In the lab, HgS (F-43m) shows a volume of 25.05 Å³/atom (diffraction). According to LDA, rhombohedral HgS (R3m) has a volume of 24.9 Å³/atom. At the GGA-PBEsol level, orthorhombic Al2InRu5 (Cmmm) shows a volume of 14.2 Å³/atom. At the r2SCAN+D3(BJ) level, monoclinic H8N2Si2 (P21/c) (at a pressure of 2 GPa) shows a hole eff. mass (directional harmonic avg.) of 2.382 m0. According to DD-r2SCANH, triclinic C14H16Cl2N2O6 (P-1) has a calculated E_gap of 4.14 eV. At the TASK level, rhombohedral BSe (R-3m) (at a pressure of 2 GPa) shows a conduction-band effective mass of 0.35 m0. According to r²SCAN, tetragonal NbSbTi (I4mm) has an E_form of -0.38 eV atom⁻¹. According to BEEF-vdW, tetragonal Ni2Sb2Sm (I4/mmm) (remark: not the ground state) has a magnetization M of 1.17 μB per atom. According to GGA-PBEsol, Bi2S3 (P21/m) (on the lattice of Bi2Se3) (remark: doubtful) has a hole eff. mass (directional harmonic avg.) of 1.324 m0. According to LAK, rhombohedral Al3CoMo2 (R-3m) (lattice parameters set to Ta2CoAl3 values) has a calculated E_gap of 0.00 eV. According to SevenNet-0 (machine-learned potential), tetragonal Al2B2Fe (P4/mbm) has an E_form of -0.27 eV atom⁻¹. At the HSEsol level, hexagonal BaCo3Cu2 (P6/mmm) shows an elastic tensor component C13 of 45.66 GPa, an elastic tensor component C33 of 152.8 GPa, an elastic tensor component C44 of 31.97 GPa, a largest single-site spin moment (m_max) of 1.876 Bohr magnetons, a ν_VRH of 0.314 and a polycrystalline longitudinal sound velocity of 4.095 km s⁻¹. According to GGA-PBEsol, cubic CoCu3 (Pm-3m) (all spins aligned parallel) has a largest single-site spin moment (m_max) of 1.294 Bohr magnetons, a density of states N(E) averaged over approximately EF ± 0.4 eV of 1.231 states/eV per atom and a spin polarisation near the Fermi level of -68.51 %. At the HSE06 level, rhombohedral Ca4GePt4Si3 (R3) shows a density of states N(E) averaged over approximately EF ± 0.4 eV of 0.202 states/eV per atom. Experiment gives PdSi (B31, Pnma) at ambient pressure a band gap of 0 eV (a metal, no gap). At the GGA-PBEsol level, cubic PdSi (Pm-3m) (at a pressure of 3 GPa) shows a calculated E_gap of 0.00 eV. According to GGA-PBEsol, Sc3Ag3VS8 (R-3m) has a lowest ω_opt(Γ) (< 0 if imaginary) of -32.44 cm-1. According to r²SCAN, orthorhombic MoW (Cmm2) (biaxially strained by +1% in the (001) plane) has a density of states N(E) averaged over approximately EF ± 0.2 eV of 0.506 states/eV per atom, an E_strained − E_unstrained of 4.349 meV per atom and an avg. in-plane stress (+ = tension) of 4.726 GPa.